Computed values

In experiments on Nb2O5 (phase not stated) at ambient pressure, the electron mass is 3 m_e (density-of-states). When Nb$_2$O$_5$ (P$\bar{1}$) (at 4 GPa) is calculated with HSE06+D3, the mean electron effective mass is 1.00 m_e. When CuAlGaTe$_4$ (P222) is calculated with HSE06 (remark: doubtful: it includes the strain energy of another functional's geometry), the formation energy is -0.4 eV/atom. When Ti$_2$HfS$_4$Se$_2$ (Cm) (at 8 GPa) is calculated with rev-vdW-DF2, the volume is 18 Å³/atom. When Sr$_4$Au$_3$Sb (I4/mmm) (+2% biaxial strain in the (001) plane) is calculated with PBEsol, the volume is 29 Å³/atom. We ran PBEsol on a freestanding sheet of TaWS$_2$Se$_2$ and found that its mean distance to the nearest neighbour is 2.457 Å, its height between the outermost atoms is 3.239 Å, its lattice constant a is 3.294 Å, its lattice constant b is 5.719 Å and its mean distance from the W site to its 6 nearest neighbours is 2.476 Å. When Cu3Au-type PtNi$_3$ (+2% biaxial strain in the (111) plane) is calculated with PBEsol+SOC, the calculated band gap is 0.0 eV. We ran PET-MAD-S 1.6+D3(BJ) (machine-learned potential) on Cd$_2$Hg$_4$S$_3$Se$_3$ (P3m1) and found that its shear modulus (Hill average) is 13.51 GPa, its Young's modulus (Hill average) is 37.36 GPa, its elastic constant C11 is 72.57 GPa, its elastic constant C12 is 47.24 GPa, its elastic constant C13 is 39.03 GPa and its elastic constant C33 is 81.76 GPa. We ran BLYP on SrAg$_2$SnS$_4$ (I222) (-2.4% uniaxial strain along [010]) (remark: doubtful: it relaxed to a cell whose proportions differ from the given one's by over 8%) and found that its volume is 27 Å³/atom. We ran GW (G0W0@PBEsol) on a freestanding sheet of ScGeBiTe$_4$ (+1.5% biaxial strain in its plane) and found that its calculated smallest direct gap is 1.298 eV. When Pt$_4$MgGa$_5$ (Cm) (-1% uniaxial strain along [001]) is calculated with PBEsol, the density of states within about 0.2 eV of the Fermi level is 0.257 states/eV per atom, the energy relative to the unstrained cell is 0.670 meV/atom and the uniaxial stress, positive in tension is -1.276 GPa. We ran MACE-MPA-0 (machine-learned potential) on MoFe$_3$ (Cmcm) and found that its bulk modulus is 188 GPa. As measured, Cd0.25Zn0.75O (alloy, P63mc) has a band gap of 2.46 eV (film, near-band-edge luminescence). When ordered Cd$_{0.25}$Zn$_{0.75}$O (P$\bar{4}$m2) (-2.25% biaxial strain in the (001) plane) is calculated with HSE06, the calculated smallest direct gap is 1.773 eV, the median energy of the optical transitions is 9.352 eV, the energy relative to the unstrained cell is 4.207 meV/atom and the mean in-plane stress, positive in tension is -2.255 GPa. When HfTiPt10 (C2/m) is calculated with SevenNet-l3i5 (machine-learned potential), the bulk modulus is 229 GPa. When SrAuIn (Pnma) (+0.75% biaxial strain in the (001) plane) is calculated with HSE06, the volume is 27 Å³/atom. When Pt$_5$Cu (P4/mmm) is calculated with PBEsol, the density of states within about 0.2 eV of the Fermi level is 1.537 states/eV per atom and the energy relative to the Cmmm structure is 38.05 meV/atom. When ordered In$_{1.5}$Al$_{0.5}$NAs (Pm) (on the lattice of Ga3AlN2As2) is calculated with r2SCAN, the mean distance to the nearest neighbour is 2.097 Å. When NaGeP (R3m) is calculated with TPSS, the hole mass (harmonic mean over directions) is 0.437 m_e. When TaNb2W4Ru (R-3m) is calculated with GAM, the formation energy is 0.0 eV/atom. We ran r2SCAN on Al$_3$Ga$_3$S$_6$TeSe$_2$ (Cm) (+1% biaxial strain in the (001) plane) and found that its hole mass (harmonic mean over directions) is 0.792 m_e, its energy relative to the unstrained cell is 1.097 meV/atom and its mean in-plane stress, positive in tension is 0.803 GPa. Measurements on unstrained CrSi2 (hexagonal) find a band gap of 0.35 eV (indirect, optical measurements). When CrSi$_2$ (Fddd) (+3.38% shear strain between [010] and [100]) is calculated with HSE06 (remark: doubtful), the calculated band gap is 0.7 eV. When BaPb$_2$Te$_3$ (P$\bar{3}$m1) (-1% biaxial strain in the (0001) plane) is calculated with GW (G0W0@HSE06), the calculated band gap is 2.0 eV. When Mg$_3$TiRh$_4$ (P4/mmm) (+2.4% uniaxial strain along [001]) is calculated with r2SCAN, the volume is 15 Å³/atom. Experimentally, Mg2PN3 (Cmc21) has a band gap of 5.3 eV (powder, N K-edge X-ray emission and absorption spectroscopy). We ran r2SCAN on Mg$_2$PN$_3$ (Cmce) and found that its calculated band gap is 3.9 eV. We ran SevenNet-0 (machine-learned potential) on Ga$_4$NbO$_8$ (C2/m) and found that its volume is 12 Å³/atom. We ran HSE06 on a freestanding sheet of HfZrTaS$_6$ (+2.4% biaxial strain in its plane) and found that its density of states within about 0.2 eV of the Fermi level is 0.216 states/eV per atom. When HgZn$_6$S$_7$ (R3m) is calculated with optB88-vdW (remark: doubtful: it includes the strain energy of another functional's geometry), the formation energy is -0.9 eV/atom. When MgHg2S3 (P-3m1) is calculated with LDA (remark: doubtful: the average over energy may be far from the value at the Fermi level itself, and can even change the other way), the density of states within about 0.2 eV of the Fermi level is 0.369 states/eV per atom. When TaV$_7$ (I4/mmm) (at 12 GPa) is calculated with PBEsol, the volume is 13 Å³/atom. We ran r2SCAN-L on TaMo$_2$S$_2$Se$_4$ (P3m1) (remark: doubtful: it includes the strain energy of another functional's geometry) and found that its formation energy is -0.9 eV/atom. When Mn$_3$Ge (Pm$\bar{3}$m) (+3% uniaxial strain along [001]) is calculated with PET-OMat-S (machine-learned potential), the energy relative to the unstrained cell is 3.407 meV/atom and the uniaxial stress, positive in tension is 3.124 GPa. We ran optB86b-vdW on Mg$_3$Pd$_4$Al$_2$ (P$\bar{3}$m1) and found that its density of states within about 0.2 eV of the Fermi level is 0.358 states/eV per atom. We ran r2SCAN on Cd$_2$SnHg$_3$Te$_6$ (Cm) (at 2 GPa) and found that its lattice constant a is 14.23 Å, its lattice constant b is 4.280 Å, its lattice constant c is 12.14 Å, its density is 8.512 g/cm³, its mean distance to the nearest neighbour is 2.986 Å and its shortest distance from Sn to its first shell of neighbours is 2.998 Å.